{"formula": "rock-salt YbTe", "xc": "PBE0", "a [Å]": 6.400, "measured": "a = 6.34 Å (NaCl type)"}
{"formula": "BaMgF4", "sg": "Cmc21", "xc": "vdW-DF-cx", "V/N [Å^3/atom]": 14.6, "measured": "volume 14.50 Å³/atom (200 K, diffraction)"}
{"formula": "CsB3O5", "sg": "P212121", "xc": "DFT-PBEsol", "a [Å]": 5.826, "b [Å]": 8.402, "unit-cell edge length c [Å]": 10.018, "measured": "a = 6.213, b = 8.521, c = 9.17 Å (diffraction, on the paper's own axes)"}
{"formula": "BSb", "sg": "No. 216", "xc": "BLYP", "a [Å]": 5.355}
{"formula": "Na2MoO4", "sg": "No. 227", "xc": "vdW-DF3-opt2", "a [Å]": 9.087, "measured": "a = 9.108 Å (spinel, 298 K)"}
{"formula": "K2EuGeSe5", "sg": "No. 14", "xc": "BLYP", "remark": "it relaxed far from the starting structure; in its own antiferromagnetic order", "magnetic moment per atom [μ_B/atom]": 0.00}
{"formula": "Pd2MnSn", "sg": "Fm-3m", "xc": "r2SCAN+D4", "V/N [Å^3/atom]": 16.1, "measured": "volume 16.25 Å³/atom (diffraction)"}
{"formula": "rhombohedral GeTe", "xc": "LAK", "V/N [Å^3/atom]": 32.8, "measured": "GeTe (Fm-3m): volume 27.16 Å³/atom (diffraction)"}